We ran GGA-PBEsol on rock-salt BrRb in Fm$\bar{3}$m and found that its formation energy per atom is -1.74 eV/atom. In the lab, BrRb (Fm-3m) shows a formation enthalpy of -389 kJ/mol (298 K).
When klockmannite CuSe is calculated with revPBE+D3, the formation energy per atom is 0.01 eV/atom. When it is measured, the formation enthalpy is -39.5 kJ/mol (α, 298.15 K, direct synthesis calorimetry).
We ran r²SCAN+rVV10 on tetragonal La$_{10}$OSe$_{14}$ in I4$_1$/acd and found that its formation energy per atom is -2.47 eV/atom.
When monoclinic Bi$_4$CsTe$_6$ in C2/m is calculated with LDA, the formation energy per atom is -0.36 eV/atom.
When monoclinic B$_{12}$H$_{10}$O$_{24}$Zn in P2$_1$/c is calculated with RPBE, the formation energy per atom is -1.81 eV/atom.
We ran r²SCAN on Heusler Ru$_2$SiTi and found that its formation energy per atom is -0.97 eV/atom.
When CGeTi$_2$ MAX phase is calculated with OFR2, the formation energy per atom is -0.91 eV/atom.
When chalcopyrite AgAlS$_2$ in I$\bar{4}$2d is calculated with B3LYP, the formation energy per atom is -1.04 eV/atom.
When cubic O$_8$Te$_3$Zr in Ia$\bar{3}$ is calculated with PBE0, the formation energy per atom is -1.64 eV/atom.
We ran GGA-PBEsol on SmBiW2O9 in Pnma and found that its formation energy per atom is -2.36 eV/atom.
We ran MS2 on orthorhombic O$_3$PbSr and found that its formation energy per atom is -1.78 eV/atom. Experiment gives it a formation enthalpy of -949.4 kJ/mol (powder, 298.15 K, isoperibol solution calorimetry in 6M HCl).
We ran r²SCAN+rVV10 on monoclinic EuGeKS$_4$ in P2$_1$ and found that its formation energy per atom is -1.31 eV/atom.
We ran r²SCAN0 on tetragonal AgGaTe$_2$ in I$\bar{4}$2d and found that its formation energy per atom is -0.45 eV/atom. When it is measured, the formation enthalpy is -119.6 kJ/mol, or -0.3099 eV/atom (298 K, EMF).
We ran GGA-PBEsol on orthorhombic Al$_2$NiY in Cmcm and found that its formation energy per atom is -0.66 eV/atom.
When alpha-O$_6$SrTa$_2$ is calculated with GGA-PBEsol, the formation energy per atom is -3.09 eV/atom.
When triclinic B$_2$Fe$_2$O$_5$ in P$\bar{1}$ is calculated with r²SCAN+D3 (remark: D3 may have made this false), the formation energy per atom is -2.02 eV/atom.
When spinel LiO$_4$Ti$_2$ in Fd$\bar{3}$m is calculated with LDA, the formation energy per atom is -3.19 eV/atom.
When L12 NbRh$_3$ is calculated with BLYP, the formation energy per atom is -0.52 eV/atom.
When monoclinic Cl$_4$Ta in C2/m is calculated with optB86b-vdW, the formation energy per atom is -1.53 eV/atom. Experiment gives it a formation enthalpy of -705 kJ/mol, or -1.461 eV/atom (monoclinic, 298 K).
We ran GGA-PBEsol on iridarsenite (As$_2$Ir) in P2$_1$/c and found that its formation energy per atom is -0.49 eV/atom.
When TlAgTe2 in I-4m2 is calculated with revTPSS, the formation energy per atom is 0.00 eV/atom. Experiment gives it a formation enthalpy of -62.1 kJ/mol (298 K, EMF).
When BaCuSF in P4/nmm is calculated with MS2, the formation energy per atom is -2.08 eV/atom.
We ran rev-vdW-DF2 on tetragonal O$_2$Sr in I4/mmm and found that its formation energy per atom is -2.09 eV/atom. Experimentally, it has a formation enthalpy of -153.6 kcal/mol, or -2.22 eV/atom (298 K).
When magnetoplumbite (Fe$_{12}$O$_{19}$Pb) is calculated with r²SCAN, the formation energy per atom is -1.65 eV/atom.